HgZnS2 (P3m1) | PET-OMat-S (machine-learned potential) | volume 23.4 Å3/atom
TiNiCuAl (P4mm), -1.2% biaxial strain in the (001) plane | PBE | volume 13.3 Å3/atom
BiRuFe2O6 (R3) | PBE | volume 11.9 Å3/atom
SeMoS6 (P4/mmm), at 4 GPa | PBEsol (remark: doubtful) | N(E) within ~0.2 eV of EF 0.596 states/eV per atom
Ba2LaNbO6 (C2/m), -2.4% biaxial strain in the (010) plane, other dimensions held | PBEsol (remark: doubtful) | harmonic mean of the directional hole effective masses 1.329 m₀
OII-HfO2, -0.75% biaxial strain in the (100) plane | PET-MAD-S 1.6 (machine-learned potential) | volume 9.8 Å3/atom; vs experiment: unstrained HfO2 (P21/c): volume 11.53 Å³/atom (diffraction)
tetragonal BaTiO3 | vdW-DF-cx | conduction-band effective mass 0.59 m₀; vs experiment: electron mass 6.5 m_e (n-type)
CaSrO4 (I422), -1.5% uniaxial strain along [001] | HSE06@PBE | calculated bandgap 4.94 eV